We ran DFT (PBE) on tetragonal TmCr₄Sb₂ in P4₂nm and found that its lattice parameter a is 7.513 Å and its lattice parameter c is 4.337 Å.
We ran SevenNet-0 (machine-learned potential) on β-K₂CO₃ (under uniaxial strain of +0.5% in the [010] direction) and found that its E_strain is 0.064 meV atom⁻¹ and its uniaxial stress σ (positive in tension) is 0.252 GPa.
When A-type Lu₂O₃ (under uniaxial strain of -0.8% in the [0001] direction) is calculated with PET-MAD-S 1.6 (machine-learned potential), the cell volume per atom is 12.6 Å³ per atom. When unstrained Lu2O3 (I213) is measured, the volume is 14.02 Å³/atom (diffraction).
We ran MACE-MPA-0 (machine-learned potential) on fluorite-type PtAl2 in Fm-3m (-1% biaxial strain in the (001) plane) and found that its E_strain is 1.266 meV atom⁻¹ and its mean biaxial stress (tension positive) is -1.150 GPa.
We ran DFT (PBE) on tetragonal Au₄MnO₄ in I-42m (under uniaxial strain of -0.75% in the [001] direction) and found that its ⟨ε⊥⟩ is 0.296 %.
When tetragonal InGaN₂ in P-4m2 is calculated with PET-OMAD-S (machine-learned potential), the elastic stiffness c44 is 94.44 GPa, the Hill-averaged Poisson ratio is 0.300, the hardness (Vickers, empirical estimate) is 10.56 GPa, the longitudinal sound speed in the polycrystalline material is 6.089 km s⁻¹, the polycrystalline transverse sound velocity is 3.252 km s⁻¹ and the Debye temperature from elastic constants is 455.9 K.
We ran DFT (PBE) on a 2D sheet of La₂O₂In₂Se₃S (remark: doubtful) and found that its work function is 6.06 eV.
When trigonal Cd₂HgZnS₄ in P3m1 is calculated with DFT (PBEsol) (remark: doubtful: it includes the strain energy of another functional's geometry), the ΔEf is -0.55 eV per atom.
When rhombohedral BaSrNBr in R3m (under uniaxial strain of +1.2% in the [0001] direction) is calculated with DFT (PBEsol), the computed VBM–CBM gap is 1.54 eV.
We ran DFT (PBE) on tetragonal Ba₂SrZr₃O₉ in P4mm (lattice fixed to that of Ba₂SrTi₃O₉) and found that its harmonic average of the effective mass of holes over crystal directions is 1.473 m0.
When rock-salt AgCl ((110) biaxial strain, ε = +1.5%) is calculated with GFN1-xTB (tight binding), the cell volume per atom is 21.9 Å³ per atom. Experiment gives unstrained AgCl (Fm-3m) a volume of 21.33 Å³/atom (diffraction).
When monoclinic Sr₂HfSnO₆ in C2/m (at 4 GPa) is calculated with DFT (PBEsol), the ε(0) is 20.3.
We ran DFT (PBE) on rhombohedral La₂ScFeO₆ in R-3 and found that its computed VBM–CBM gap is 0.46 eV.
When WTiSSe3 in P3m1 (-4.5% biaxial strain in the (0001) plane, other dimensions held) is calculated with PBE+D3(BJ), the electronic density of states near the Fermi level (within about 0.2 eV) is 0.308 states/eV per atom, the E_strain is 53.21 meV atom⁻¹ and the mean biaxial stress (tension positive) is -9.931 GPa.
We ran DFT-LDA on rhombohedral MgZnO₂ in R-3m and found that its ε(0) is 15.0.
When rhombohedral MgCd₃Zn₃Se₇ in R3m ((0001) biaxial strain, ε = +1.5%) is calculated with DFT-LDA, the harmonic average of the effective mass of holes over crystal directions is 0.245 m0, the E_strain is 3.428 meV atom⁻¹ and the mean biaxial stress (tension positive) is 1.446 GPa.
When monoclinic RuPtNi₂Ge₄ in Pm ((010) biaxial strain, ε = +1.5%) is calculated with LAK, the electronic density of states near the Fermi level (within about 0.2 eV) is 0.274 states/eV per atom and the mean biaxial stress (tension positive) is 3.223 GPa.
When orthorhombic ZrHfH₂ in Pmm2 is calculated with PET-OMat-S (machine-learned potential), the cell volume per atom is 12.8 Å³ per atom.
When GaAl5PSb4As in Pm is calculated with PET-OMat-S (machine-learned potential), the cell volume per atom is 27.3 Å³ per atom.
When orthorhombic Ni₂GeSi in Pmn2₁ is calculated with DFT (PBE), the electronic density of states near the Fermi level (within about 0.2 eV) is 0.261 states/eV per atom.
When ScInN2 in R-3m (+0.8% biaxial strain in the (0001) plane) is calculated with DFT (PBEsol) (remark: without LO-TO splitting), the highest-frequency Γ mode without LO–TO splitting is 572 cm-1.
When cinnabar-type HgTe is calculated with PBE+D3 (remark: without LO-TO splitting), the highest-frequency Γ mode without LO–TO splitting is 172 cm-1. In experiments on HgTe (zinc blende, F-43m), the highest zone-centre phonon is 116 cm⁻¹ (film, 1.5 K, resonant Raman scattering).
When monoclinic HfWN in Cm (shear strain of +1.12% between the [100] and [001] directions) is calculated with DFT (PBE), the electronic density of states near the Fermi level (within about 0.2 eV) is 0.330 states/eV per atom, the E_strain is 0.834 meV atom⁻¹ and the stress in shear is 1.733 GPa.
We ran HSE06 hybrid DFT on hexagonal GaHfP₂F in P-6m2 and found that its computed direct band gap is 0.433 eV.